According to r²SCAN, rhombohedral Ni1 O6 Sr4 (space group R-3c, #167) has a cell parameter a of 9.573 angstrom and a c of 11.82 angstrom.
At the r²SCAN level, a Cr-on-vanadium substitution in trigonal C3 Nb3 Ta2 V1 (space group P3m1, #156) (1 in 4) shows a cell parameter a of 3.094 angstrom, a c of 14.60 angstrom, an avg. dopant–NN distance (3 neighbors) of 2.046 angstrom and a change in average atomic volume of -0.361 %.
According to r²SCAN, tetragonal Ca1 Hf1 Ni2 (space group P4/mmm, #123) has a cell parameter a of 3.230 angstrom, a c of 6.845 angstrom, a density of 7.812 g/cm³, an average nearest-neighbor distance of 2.755 angstrom and a shortest nearest-neighbor distance of 2.638 angstrom.
According to r²SCAN, a Nb-on-Hf substitution in monoclinic C1 Fe1 Hf1 Ru2 (space group P2/m, #10) (1 in 6) has a cell parameter a of 3.828 angstrom, a unit cell dimension b of 4.049 angstrom, a c of 4.049 angstrom, an avg. dopant–NN distance (12 neighbors) of 2.771 angstrom and a change in average atomic volume of -0.432 %.
According to r²SCAN, a Pb-on-Na substitution in tetragonal Cs1 Na2 S4 Ta1 (space group I-42m, #121) (1 in 8) has a cell parameter a of 7.341 angstrom, a c of 8.863 angstrom, an avg. dopant–NN distance (4 neighbors) of 2.972 angstrom and a change in average atomic volume of 0.740 %.
According to r²SCAN, an Y-on-Sc substitution (next to 2 Cu and 10 Ga) in monoclinic Cu2 Ga9 Sc3 (space group C2/m, #12) (1 in 6) has a cell parameter a of 10.58 angstrom, a unit cell dimension b of 11.79 angstrom, a c of 4.043 angstrom, an avg. dopant–NN distance (12 neighbors) of 3.036 angstrom and a change in average atomic volume of 1.508 %.
According to r²SCAN, Ga4P2AsSb (space group Pm) has a cell parameter a of 6.955 angstrom, a unit cell dimension b of 4.017 angstrom and a c of 6.965 angstrom.
At the r²SCAN level, Ti substituting for Cr in CrNi6Sn (space group P4/mmm) (1 in 4) shows a cell parameter a of 3.624 angstrom, a c of 7.189 angstrom, an avg. dopant–NN distance (12 neighbors) of 2.524 angstrom and a change in average atomic volume of 0.530 %.
According to r²SCAN, tetragonal Ir1 Ti2 (space group I4/mmm, #139) has a cell parameter a of 3.066 angstrom and a c of 9.763 angstrom.
At the HSE level, a F-on-O substitution (site 4 of 8) in monoclinic ordered Hf₀.₅Ti₀.₅GeO₄ (space group Cm, #8) (1 in 24) shows a cell parameter a of 10.60 angstrom, a unit cell dimension b of 3.780 angstrom, a c of 7.471 angstrom, an avg. dopant–NN distance (3 neighbors) of 2.160 angstrom and a change in average atomic volume of 1.365 %.
In experiments on Ga2 I3 (P21/c), b = 8.715, c = 13.453 Å (on the paper's own axes). At the GGA-PBEsol level, monoclinic Ga2 I3 (space group P2₁/c, #14) shows a cell parameter a of 7.604 angstrom, a unit cell dimension b of 8.319 angstrom, a c of 13.59 angstrom, a density of 4.759 g/cm³, an average nearest-neighbor distance of 2.694 angstrom and a β (conventional cell) of 122.4 degrees.
According to r²SCAN, MgScCrS4 (space group Imma) has a cell parameter a of 7.352 angstrom, a unit cell dimension b of 7.393 angstrom and a c of 10.42 angstrom.
According to r²SCAN, an In-on-Ga substitution in cubic Ga1 Hf1 Mg1 Rh1 (space group F-43m, #216) (1 in 8) has a cell parameter a of 6.467 angstrom, an avg. dopant–NN distance (8 neighbors) of 2.861 angstrom and a change in average atomic volume of 1.245 %.
Experiment gives CoPt (P4/mmm) a density of 15.5 g/cm³. According to r²SCAN, CoPt (space group R3m) has a cell parameter a of 2.679 angstrom, a c of 51.86 angstrom, a density of 15.70 g/cm³, an average nearest-neighbor distance of 2.568 angstrom and a shortest nearest-neighbor distance of 2.454 angstrom.
Experimentally, MgSe (Fm-3m) has a = 5.45 Å (rock-salt, 298 K) and a density of 4.21 g/cm³ (rock salt). At the HSE level, rock-salt MgSe (space group Fm-3m, #225) shows a cell parameter a of 5.456 angstrom, a density of 4.223 g/cm³, an average nearest-neighbor distance of 2.728 angstrom and a mean Se–neighbor distance (6 nearest neighbors) of 2.728 angstrom.
Experimentally, Ag2 Al7 Ca3 (R-3m) has a = 5.614, c = 26.788 Å (diffraction). According to r²SCAN, rhombohedral Ag2 Al7 Ca3 (space group R-3m, #166) has a cell parameter a of 5.606 angstrom, a c of 26.68 angstrom, a density of 3.600 g/cm³, an average nearest-neighbor distance of 2.836 angstrom and a mean Ca–neighbor distance (16 nearest neighbors) of 3.374 angstrom.
At the r²SCAN level, a Mg-on-Na substitution in rhombohedral Co1 Cs2 F6 Na1 (space group R-3m, #166) (1 in 4) shows a cell parameter a of 6.209 angstrom, a c of 29.90 angstrom, an avg. dopant–NN distance (6 neighbors) of 2.043 angstrom and a change in average atomic volume of -1.915 %.
At the r²SCAN level, rhombohedral Co2 Si3 V1 (space group R3m, #160) shows a cell parameter a of 3.743 angstrom and a c of 19.07 angstrom.
At the GGA-PBEsol level, a (100) film of Zr2Ge (about 10 Å thick) shows a cell parameter a of 3.904 angstrom, a unit cell dimension b of 7.686 angstrom, an average nearest-neighbor distance of 2.779 angstrom and a vertical height h between the lowest and highest atoms of 8.242 angstrom.
According to r²SCAN, tetragonal Nb1 Sn1 Ta1 (space group I4mm, #107) has a cell parameter a of 3.546 angstrom and a c of 9.091 angstrom.
At the r²SCAN level, triclinic ordered Mg₀.₈Zn₀.₂S₀.₂Se₀.₈ (space group P1, #1) shows a cell parameter a of 5.829 angstrom, a unit cell dimension b of 7.119 angstrom, a c of 7.140 angstrom, a density of 3.429 g/cm³, an average nearest-neighbor distance of 2.463 angstrom and a mean Se–neighbor distance (4 nearest neighbors) of 2.546 angstrom.
At the r²SCAN level, Sn12GeSiO16 (space group P3m1) shows a cell parameter a of 7.384 angstrom and a c of 11.96 angstrom.
At the r²SCAN level, a Pd-on-Ni substitution (site 1 of 3) in tetragonal Fe1 Ni3 (space group P4/nmm, #129) (8.33% Pd) shows a cell parameter a of 2.490 angstrom, a c of 14.41 angstrom, an avg. dopant–NN distance (12 neighbors) of 2.536 angstrom and a change in average atomic volume of 3.017 %.
According to r²SCAN, tetragonal Ge4 Ta1 Zr5 (space group P4/m, #83) has a cell parameter a of 7.083 angstrom and a c of 3.772 angstrom.
According to r²SCAN, rhombohedral F6 Ge1 K2 Mn1 (space group R-3, #148) has a cell parameter a of 6.074 angstrom and a c of 14.55 angstrom.
At the r²SCAN level, a Hf-on-Ti substitution in tetragonal Cu2 Rh1 Ti1 (space group I4/mmm, #139) (1 in 9) shows a cell parameter a of 3.588 angstrom, a c of 8.174 angstrom, an avg. dopant–NN distance (12 neighbors) of 2.695 angstrom and a change in average atomic volume of 1.046 %.
At the HSE level, a Mn-on-vanadium substitution (10-fold site) in orthorhombic O7 Sr1 V3 (space group Pmmn, #59) (1 in 12) shows a cell parameter a of 5.280 angstrom, a unit cell dimension b of 10.38 angstrom, a c of 5.601 angstrom, an average distance from the impurity site to its closest neighbour of 1.652 angstrom and a change in average atomic volume of -0.249 %.
At the r²SCAN level, F substituting for O (site 2 of 4) in Ti3SnO8 (space group P2) (1 in 32) shows a cell parameter a of 4.601 angstrom, a unit cell dimension b of 5.591 angstrom, a c of 5.000 angstrom, an avg. dopant–NN distance (3 neighbors) of 2.153 angstrom and a change in average atomic volume of 0.657 %.
At the GGA-PBEsol level, triclinic Cs4 Fe4 I15 Te1 (space group P1, #1) (remark: not the ground state) shows a cell parameter a of 7.252 angstrom, a unit cell dimension b of 8.124 angstrom and a c of 18.01 angstrom.
At the r²SCAN level, rhombohedral Co3 Cu1 Ni2 S8 (space group R3m, #160) shows a cell parameter a of 6.622 angstrom and a c of 16.34 angstrom.
At the r²SCAN level, a P-on-Se substitution (site 1 of 4) in 4M-YSeF (6.25% P) shows a cell parameter a of 9.988 angstrom, a unit cell dimension b of 4.073 angstrom, a c of 13.07 angstrom, an avg. dopant–NN distance (5 neighbors) of 2.962 angstrom and a change in average atomic volume of 0.009 %.
At the HSE level, orthorhombic Ag1 O2 Rb1 (space group Pmmm, #47) shows a cell parameter a of 3.027 angstrom, a unit cell dimension b of 3.869 angstrom and a c of 6.033 angstrom.